DFT results

* Ru2Ir5Co5 [P3m1, No. 156], (10-10) in-plane biaxial strain of +1%: PET-OMat-S (machine-learned potential) mean atomic volume 13 Å³ per atom
* Cu2CdSnTe4 [I-42m, No. 121], at 1 GPa: LDA mean atomic volume 29 Å³ per atom
* InGa4As5 [Imm2, No. 44], (001) in-plane biaxial strain of +1%: AM05 mean atomic volume 25 Å³ per atom
* cubic AlLaO3: PET-OMat-S (machine-learned potential) mean atomic volume 11 Å³ per atom; vs expt.: volume 11.08 Å³/atom (diffraction)
* LiMg6MnO8 [P4/mmm, No. 123]: PBE+U mean atomic volume 10 Å³ per atom
* PbSnS2 [Pmm2, No. 25]: PBEsol mean atomic volume 25 Å³ per atom
* In3GaSbAs3 [Pm]: PBE mean atomic volume 30 Å³ per atom
* TiMo3Al2C2 [P3m1, No. 156], +2% uniaxial strain parallel to [0001]: MACE-MPA-0 (machine-learned potential) mean atomic volume 13 Å³ per atom
* WMoGe2Si2 [Cm, No. 8], (001) in-plane biaxial strain of +1%: PBEsol mean atomic volume 14 Å³ per atom
* cubic perovskite KZnF3 [Pm-3m], -2.4% uniaxial strain along [001]: r2SCAN mean atomic volume 13 Å³ per atom; vs expt.: unstrained KZnF3 (Pm-3m): volume 13.29 Å³/atom (diffraction)
* WN [P63/mmc], +2.25% uniaxial strain along [1-100]: PBE mean atomic volume 10 Å³ per atom; vs expt.: unstrained WN (P-6m2): volume 10.23 Å³/atom (diffraction)
* HfZrO4 (HZO) [Pc, No. 7], (100) in-plane biaxial strain of +1.5%: PET-OMAD-S (machine-learned potential) mean atomic volume 12 Å³ per atom
* CuIrAl [Pmmm]: PBE mean atomic volume 17 Å³ per atom
* ZrVC2 [P4/mmm, No. 123], (001) in-plane biaxial strain of +1.5%: PBE mean atomic volume 11 Å³ per atom
* InBiGaAlSb4 [Aem2, No. 39]: PBEsol mean atomic volume 34 Å³ per atom
* vacancy-ordered double perovskite rubidium hexachlorotellurate, (001) in-plane biaxial strain of -3.6%: AM05 mean atomic volume 31 Å³ per atom; vs expt.: unstrained Rb2TeCl6 (Fm-3m): volume 29.66 Å³/atom (diffraction)
* FeAs (iron arsenide) [P63/mmc, No. 194]: PBE (remark: not the ground state) mean atomic volume 14 Å³ per atom; vs expt.: FeAs (Pnma): volume 13.82 Å³/atom (diffraction)
* TaNbO5 [I4mm], at 8 GPa: PET-OMAD-S (machine-learned potential) mean atomic volume 18 Å³ per atom
* L12 Ni3Ge [Pm-3m, No. 221]: MS2 mean atomic volume 11 Å³ per atom
* CdHgSe2 [P-4m2]: PBEsol mean atomic volume 29 Å³ per atom
* In5P2As3 [R3m, No. 160]: GFN1-xTB (tight binding) mean atomic volume 27 Å³ per atom
* bcc Fe [Im-3m], at 2 GPa: r2SCAN mean atomic volume 12 Å³ per atom; vs expt.: Fe (Im-3m) at ambient pressure: volume 11.78 Å³/atom (298 K, diffraction)
* PbGe2SiS5 [Cm, No. 8]: PBE mean atomic volume 23 Å³ per atom
* Y3Ge6N11 [P4bm, No. 100]: PET-OMAD-S+D3(BJ) (machine-learned potential) mean atomic volume 13 Å³ per atom